Computed values

## Cu3Au-type TaIr₃, +0.75% biaxial strain in the (001) plane
vdW-DF-C09 results
remark: without LO-TO splitting
highest-frequency Γ mode without LO–TO splitting: 180 1/cm

## trigonal Te, -1.5% biaxial strain in the (0001) plane
LDA results
min. optical phonon freq. at Γ (imag. as negative): 77.50 1/cm

## Nb2CN (P3m1)
PBE results
DOS near EF (about ±0.4 eV): 0.394 states/eV per atom

## AgBO₂ (I4̄2d)
MACE-MPA-0 (machine-learned potential) results
VRH shear modulus G: 75.42 GPa
E_Hill: 198.2 GPa
C11: 298.2 GPa
C12: 119.8 GPa
C13: 135.3 GPa
C33: 228.8 GPa

## Pt₈SiGe₃ (P6̄m2)
PBEsol results
DOS near EF (about ±0.4 eV): 0.469 states/eV per atom

## Nb₃Fe₂Ga₆ (Pmmn)
PBE results
ΔHf: -0.25 eV atom⁻¹

## Y₃Sc₂InN₆ (P3m1)
PW91 results
effective mass of electrons: 0.31 m_0

## MnTiAsP (P3m1)
PBE results
DOS near EF (about ±0.2 eV): 0.688 states/eV per atom
average Fermi velocity: 2.964 10⁵ m/s
spin polarization near the Fermi level: -15.17 %
highest spin moment of any atom: 2.614 μB

## Au₅CuSn₆ (P3̄m1)
r²SCAN results
atomic volume: 22.2 Å³/atom

## Sb2STe2, sheet, -0.75% biaxial strain in its plane
PET-OMat-S+D3(BJ) (machine-learned potential) results
strain energy per atom: 0.693 meV atom⁻¹
mean normal membrane stress (tension positive): -0.496 N/m

## Al₆Se₇ (P2₁/m), on the lattice of In6Se7
PBE results
directionally averaged hole effective mass (harmonic mean): 0.957 m_0

## Ca3PH3 (Pm-3m), on the lattice of Ca3PF3
PBE results
directionally averaged hole effective mass (harmonic mean): 1.228 m_0

## Ti2IrPtSi4 (Pm), +0.5% uniaxial strain along [010]
PBE results
a-axis length: 4.670 Å
unit cell dimension b: 3.869 Å
lattice parameter c: 6.494 Å
ρ: 8.429 g/cc
mean nearest-neighbour distance: 2.409 Å
minimum distance from Ti to its nearest neighbors: 2.383 Å

## La (Im-3m)
PET-MAD-S 1.6 (machine-learned potential) results
remark: doubtful: the cell is unstable against strain in DFT
C11: -12.75 GPa
C12: 35.54 GPa
C44: -2.09 GPa
lab value: C44 10 GPa (bcc, bcc phase, stabilised by temperature)

## BaPbZr2O6 (Amm2)
MACE-MPA-0+D3(BJ) (machine-learned potential) results
remark: without LO-TO splitting
highest-frequency Γ mode without LO–TO splitting: 738 1/cm

## BaFe₄Sn₂ (I4/mcm)
PBE results
a-axis length: 8.358 Å
lattice parameter c: 7.787 Å

## Li₁₆Hf₆Fe₇ (Fm3̄m)
PBE results
atomic volume: 15.3 Å³/atom

## Sn₂ZrNbO₆ (R3m)
PBEsol results
ρ: 6.144 g/cc
mean nearest-neighbour distance: 2.079 Å
a-axis length: 5.780 Å
lattice parameter c: 14.50 Å
avg. NN distance at the Nb site (6 neighbors): 2.030 Å

## BaSrZr₂O₆ (Pmm2), +1.5% biaxial strain in the (001) plane
GW (G0W0 from PBE) results
theoretical bandgap energy: 4.53 eV

## SnSi₇ (P3m1)
GFN1-xTB (tight binding) results
atomic volume: 23.0 Å³/atom

## Li₂VCrO₄ (C2/m), -1.5% uniaxial strain along [001]
PBE results
atomic volume: 8.8 Å³/atom

## zinc blende AlN, -1% biaxial strain in the (111) plane
PBE+D3(BJ)-ATM results
atomic volume: 10.3 Å³/atom
lab value: unstrained AlN (P63mc): volume 10.43 Å³/atom (diffraction)

## BiSeCl (Pnma), at 3 GPa
PBE0@PBE results
remark: doubtful: the cell's symmetry or starting geometry may have kept it from a lower structure
theoretical bandgap energy: 2.97 eV

## Hf₂ZrCN (R3m), -0.5% biaxial strain in the (0001) plane
r²SCAN results
a-axis length: 3.258 Å
lattice parameter c: 23.83 Å
ρ: 10.79 g/cc
mean nearest-neighbour distance: 2.231 Å
minimum distance from C to its nearest neighbors: 2.213 Å
distance from carbon to the furthest atom in its first coordination sphere: 2.368 Å